DFT results

Formula	Symmetry	Case	Method	Volume [Å³ per atom]	experiment
PtI2	P-1	-	r²SCAN+rVV10	33	-
lithium indium ditelluride	I4/mcm, no. 140	-	r2SCAN	30	-
BaTa2Se4	Pmm2	no spin	r2SCAN	25	-
HfTe3	P21/m	-	rev-vdW-DF2	29	-
Li$_5$EuPb$_2$	P4/mmm, no. 123	-	r2SCAN	21	-
thallium antimony ditelluride	P-3m1, no. 164	-	r²SCAN+rVV10	34	TlSbTe2 (R-3m): volume 32.93 Å³/atom (diffraction)
NiPb$_6$	I4/mmm, no. 139	no spin	r2SCAN	29	-
NaLiPdH4	Pmmm	-	HSE06	11	-
NaCa2SnH	P4/mmm	-	r²SCAN+rVV10	23	-
rhombohedral BiFeO3	R3c	-	r2SCAN	12	volume 12.47 Å³/atom (295 K, diffraction)
PH$_2$Cl$_3$	R-3, no. 148	no spin	r²SCAN+D4	20	-
RaPt	Fm-3m	-	r2SCAN	35	-